Ga6AsP3N2 (P1) by PET-OMat-S (machine-learned potential) => volume 18 Å³ per atom
ordered In0.5Ga0.5AlO3 (R3) by PBE+D3 => volume 10 Å³ per atom
inverse perovskite Ba3PbO (Pm-3m) by PBE+D3(BJ) => volume 34 Å³ per atom; vs lab value: volume = 32.54 Å³/atom (diffraction)
Ba3SrNb2O9 (P-3m1) by GGA-PBEsol => volume 16 Å³ per atom; vs lab value: Ba3SrNb2O9 (P63/mmc): volume = 16.33 Å³/atom (diffraction)
ordered AlP0.25As0.5Sb0.25 (R3m) by GGA-PBE => volume 24 Å³ per atom
ordered Cd0.5Hg0.5S (P3m1) by GGA-PBE => volume 27 Å³ per atom
LiLu2Pt (Fm-3m) by r2SCAN meta-GGA => volume 20 Å³ per atom
RuCoAl2 (Fm-3m) by PET-OMat-S (machine-learned potential) => volume 13 Å³ per atom